{"formula": "CuPt-ordered In2AsSb", "sg": "R3m", "xc": "r²SCAN", "theoretical VBM–CBM gap [eV]": 0.00, "experiment": "InAs0.50Sb0.50 (alloy, zinc blende, F-43m): band gap 0.11 eV (film, 5 K, magneto-infrared transmission)"}
{"formula": "InGaAl2N4", "sg": "Pm", "case": "2 + 2 superlattice", "xc": "HSE06@PBE", "theoretical VBM–CBM gap [eV]": 2.63}
{"formula": "InGaO₃ (indium gallium oxide)", "sg": "R3c", "xc": "HSE06@PBE", "theoretical VBM–CBM gap [eV]": 2.97, "experiment": "InGaO3 (β-Ga2O3 type, C2/m): band gap 3.3 eV (approximate)"}
{"formula": "GaSc2N3", "sg": "P-3m1", "xc": "LDA", "theoretical VBM–CBM gap [eV]": 0.67}
{"formula": "SnGe3Se2S2", "sg": "Pm", "case": "1 + 1 superlattice", "xc": "LDA", "theoretical VBM–CBM gap [eV]": 0.00}
{"formula": "SnCdS₂ (tin cadmium sulfide)", "sg": "R3̄m", "xc": "HSE", "theoretical VBM–CBM gap [eV]": 0.76}
{"formula": "B₂AsSb", "sg": "R3m", "xc": "LDA", "theoretical VBM–CBM gap [eV]": 0.62}
{"formula": "PbI2", "case": "sheet, two layers, parallel, I over I", "xc": "HSE03", "theoretical VBM–CBM gap [eV]": 2.99}
{"formula": "TaWMo₄ intermetallic", "sg": "Cmmm", "case": "1 + 1 superlattice", "xc": "GGA-PBE", "theoretical VBM–CBM gap [eV]": 0.00}
{"formula": "Ta₂Nb₂AsP₃", "sg": "Cm", "case": "1 + 1 superlattice", "xc": "SCAN", "theoretical VBM–CBM gap [eV]": 0.00}
{"formula": "SrTiO3", "sg": "P4mm", "xc": "GGA-PBE", "theoretical VBM–CBM gap [eV]": 1.91, "experiment": "SrTiO3 (perovskite, Pm-3m): band gap 3.25 eV (indirect)"}
{"formula": "Ta₂SnSiC₄", "sg": "P3m1", "case": "2 + 2 superlattice", "xc": "GGA-PBE", "theoretical VBM–CBM gap [eV]": 0.00}
{"formula": "AlGaAs₂ (aluminum gallium arsenide)", "sg": "P3m1", "case": "4 + 4 superlattice", "xc": "GLLB-SC", "theoretical VBM–CBM gap [eV]": 1.50}
{"formula": "WAs (tungsten arsenide)", "sg": "P6₃mc", "xc": "r²SCAN", "theoretical VBM–CBM gap [eV]": 0.00}
{"formula": "PtSe₂ (platinum selenide)", "case": "2D slab, two layers, turned 180°, Se over a deeper Se", "xc": "HSE", "theoretical VBM–CBM gap [eV]": 0.97}
{"formula": "HfTiGe₂ (hafnium titanium germanide)", "sg": "Pmma", "xc": "TPSS", "theoretical VBM–CBM gap [eV]": 0.00}
{"formula": "InGaS₂ (indium gallium sulfide)", "case": "2D slab, two layers, parallel, S over a hollow", "xc": "SCAN", "theoretical VBM–CBM gap [eV]": 1.72}
{"formula": "Rh₂SiGe", "sg": "Pmc2₁", "case": "1 + 1 superlattice", "xc": "RPBE", "theoretical VBM–CBM gap [eV]": 0.00}
{"formula": "NbMoTiVSi4", "sg": "Pmm2", "case": "1 + 1 superlattice", "xc": "GGA-PBE", "theoretical VBM–CBM gap [eV]": 0.00}
{"formula": "HfSiO₄", "sg": "P2₁/c", "xc": "PBE0@PBE", "theoretical VBM–CBM gap [eV]": 5.70, "experiment": "HfSiO4 (amorphous): band gap 6.0 eV"}
{"formula": "In2Al2SbAs2P", "sg": "Pmm2", "case": "1 + 1 superlattice", "xc": "LDA", "theoretical VBM–CBM gap [eV]": 0.21}
{"formula": "Li₄GaBSb₂", "sg": "R3̄m", "case": "1 + 1 superlattice", "xc": "LDA", "theoretical VBM–CBM gap [eV]": 0.00}
{"formula": "InGaAl4P2As4", "sg": "Pmm2", "case": "2 + 2 superlattice", "xc": "PBE0@PBE", "remark": "doubtful: differences from other cells or methods may come from unequal k-meshes, smearings or other settings", "theoretical VBM–CBM gap [eV]": 2.83}
{"formula": "TaCo₂Al intermetallic", "sg": "P4/mmm", "xc": "LDA", "theoretical VBM–CBM gap [eV]": 0.00}